[DFT (PBE)] calcium imide (CaNH) (P21/m, No. 11): ΔEf = -0.77 eV/atom
[hybrid DFT (HSE06)] post-perovskite NaZnF3 (Cmcm): ΔEf = -2.64 eV/atom [expt.: NaZnF3 (Pnma): formation enthalpy -1341 kJ/mol (powder, 298 K, quantitative DTA of the reaction NaF + ZnF2)]
[hybrid DFT (HSE06)] LiLaTiO4 (I4mm, No. 107): ΔEf = -3.08 eV/atom
[DFT (r2SCAN)] Gd6PdAl2 (Immm, No. 71): ΔEf = -0.37 eV/atom
[DFT (r2SCAN)] VMo2C2 (Cmcm, No. 63): ΔEf = -0.23 eV/atom
[r2SCAN+U] BaCoF4 (I41/a): ΔEf = -3.23 eV/atom
[DFT (r2SCAN)] LiIr2Sn (Fm-3m, No. 225): ΔEf = -0.30 eV/atom
[DFT (r2SCAN)] ZrMn2FePt4 (P4/mmm, No. 123): ΔEf = -0.77 eV/atom
[DFT (r2SCAN)] Ce2Mg3Co2 (Cmmm, No. 65): ΔEf = -0.07 eV/atom
[DFT (PBE)] CrVWO6 (P-31c, No. 163): ΔEf = -2.08 eV/atom
[DFT (r2SCAN)] SrMg3GeN4 (Cm, No. 8): ΔEf = -0.83 eV/atom
[r2SCAN+U] BaSrVO4 (Cc, No. 9): ΔEf = -2.95 eV/atom
[DFT (r2SCAN)] LiLa(SO4)2 (P-3m1): ΔEf = -2.24 eV/atom
[DFT (r2SCAN)] LaCuSb (P63/mmc, No. 194): ΔEf = -0.90 eV/atom
[r2SCAN+U] LiV2O4 spinel: ΔEf = -2.49 eV/atom
[DFT (r2SCAN)] Cs3Cu2O3 (I4/mmm, No. 139): ΔEf = -1.07 eV/atom